CoPt3Ge2Si2 [Pm] | MACE-MPA-0 (machine-learned potential) | minimum optical phonon frequency ω_min at the Γ point (imaginary modes negative) 53.79 cm^-1
GeRu₄Si₃ [R3], (0001) plane strained biaxially by +2% | DFT (PBEsol) | lattice strain Δd/d0 of the (0001) planes -1.209 %
rock-salt NSc, -2.25% biaxial strain in (001), no Poisson relaxation | DFT (PBEsol) (remark: without LO-TO splitting) | highest optical phonon frequency at Γ 378 cm^-1 [experiment: NSc (Fm-3m): highest zone-centre phonon = 340.7 cm⁻¹ (film, spectroscopic ellipsometry)]
Ti3VSi8 [C222], -1% biaxial strain in the (001) plane | DFT (PBEsol) | cell length a 8.029 angstrom | b-axis lattice constant 8.361 angstrom | c 4.726 angstrom | crystallographic density Dx 4.388 g/cm^3 | average nearest-neighbor distance 2.478 angstrom | shortest Ti nearest-neighbour distance 2.492 angstrom
MgO [P6₃mc] | DFT (PBE) (remark: doubtful) | hole effective mass (harmonic mean over directions) 1.077 m_e
CoMo₂Ru [P4/mmm] | r2SCAN meta-GGA | V/N 14 Å3/atom
NiSi₂Zr [Pmn2₁] | MACE-MPA-0 (machine-learned potential) | bulk elastic modulus 149 GPa
PbMgSSe [Pm] | rev-vdW-DF2 | cell length a 4.148 angstrom | b-axis lattice constant 4.118 angstrom | c 11.61 angstrom | crystallographic density Dx 5.737 g/cm^3 | average nearest-neighbor distance 2.746 angstrom | cell angle beta (conventional cell) 90.13 °
fluorite O₂Pr, under an applied pressure of 8 GPa | DFT (PBEsol) | density of states N(E) averaged over approximately EF ± 0.2 eV 2.497 states/eV per atom | mean carrier speed at the Fermi energy 0.486 10⁵ m/s | spin polarization near EF 100 % | largest on-site spin moment 1.105 Bohr magnetons [experiment: O2Pr (Fm-3m) at ambient pressure: ordered moment = 0.6 μB (for Pr, low temperature, approximate value)]
GeSn [R3̄m], (112̄0) plane strained biaxially by -1.5% | MS2 | density of states N(E) averaged over approximately EF ± 0.2 eV 0.152 states/eV per atom | mean carrier speed at the Fermi energy 4.626 10⁵ m/s
Ti3C2Ge [P63/mmc] | SCAN | density of states N(E) averaged over approximately EF ± 0.4 eV 0.306 states/eV per atom
O₅SbTa [Cmcm] | DFT (PBE) | formation enthalpy -1.9 eV per atom